Within LAK, a Sb_Ge center in a sheet of GeCrTe3 (site fraction 1/6) (remark: doubtful) is found to have an ionization potential of 5.1 eV.
Within SevenNet-0 (machine-learned potential), a H_i^{×} center in gray antimony (Sb) (vs. pure elements, 32 atoms/cell) is found to have a formation energy of 0.7 eV.
Within DFT-PBE, a V_Sn^{×} center (next to 4 Sn) in ordered Ge0.4Sn0.6 (space group C2/m) (30-atom host supercell) is found to have a density of states within about 0.4 eV of the Fermi level of 0.276 states/eV per atom.
Within DFT-PBE, a V_Ga^{×} center in Hf5Ga3 (space group P6_3/mcm) (gallium-rich, 32 atoms/cell) is found to have a formation energy of 3.2 eV.
Ni (1 1 1) (d_slab = 5.9 Å) was studied in DFT-PBE, where its density of states within about 0.2 eV of the Fermi level equals 1.748 states/eV per atom, its spin polarisation near the Fermi level equals -82.63 % and its largest spin moment on one atom equals 0.731 μB.
Within PBE+D3(BJ), a (110)-oriented slab of Na2Te (roughly 8 angstroms thick) is found to have an electron affinity of 2.7 eV.
B2 AlNi (1 1 0) (space group Pm-3m) (d_slab = 4.1 Å) was studied in DFT (LDA), where its work function equals 4.8 eV. In the lab, the (110) surface of AlNi (Pm-3m) shows a work function of 4.8 eV (single crystal, (110) face).
BaSrRuO4 (space group I4mm) was studied in MACE-MPA-0 (machine-learned potential), where its bulk modulus equals 103 GPa.
Within PET-MAD-S 1.6 (machine-learned potential), Rb2PdAgF6 (1 0 0) (space group I4/mmm) (d_slab = 9.2 Å) is found to have a surface energy of 0.5 J/m².
Within DFT-PBEsol, a Mo_W^{×} center in ordered Mo0.875W0.125 (space group Im-3m) (32-atom host supercell) is found to have a mean outward shift of the defect site's first shell of neighbours of -0.003 Å and a largest shift of a host atom of 0.003 Å.
A 2D sheet of ScSbTe3 (space group P2/m) (2 layers thick) was studied in PBE+D3(BJ), where its mean distance to the nearest neighbour equals 2.912 Å, its height between the outermost atoms equals 17.32 Å and its mean spacing of the layers equals 10.09 Å.
A P_S center (site 2 of 4) in ordered In0.25Ga0.75S (space group P3m1) (site fraction 1/16) was studied in DFT (LDA), where its theoretical widest gap near the Fermi level equals 0.651 eV and its theoretical gap between filled and empty levels equals 0.000 eV.
Ga2Al4P2Sb3As (space group P1) was studied in DFT-HSE06, where its theoretical band gap equals 1.6 eV.
CsKSe (1 1 0) (space group F-43m) (d_slab = 11.3 Å) was studied in revTPSS (remark: doubtful: it includes the strain energy of another functional's geometry), where its surface energy equals 0.2 J/m².
Within DFT-PBE, HfO2 (space group P42/nmc) (remark: doubtful: it includes the strain energy of another functional's geometry) is found to have a formation energy of -3.4 eV per atom. Experiment gives HfO2 (phase not stated) a formation enthalpy of -271.5 kcal/mol (298 K).
Within DFT (LDA), a (110)-oriented slab of Cu (thickness of about 8 Å, with substitution of the outermost Cu by Au) is found to have a work function of 5.3 eV.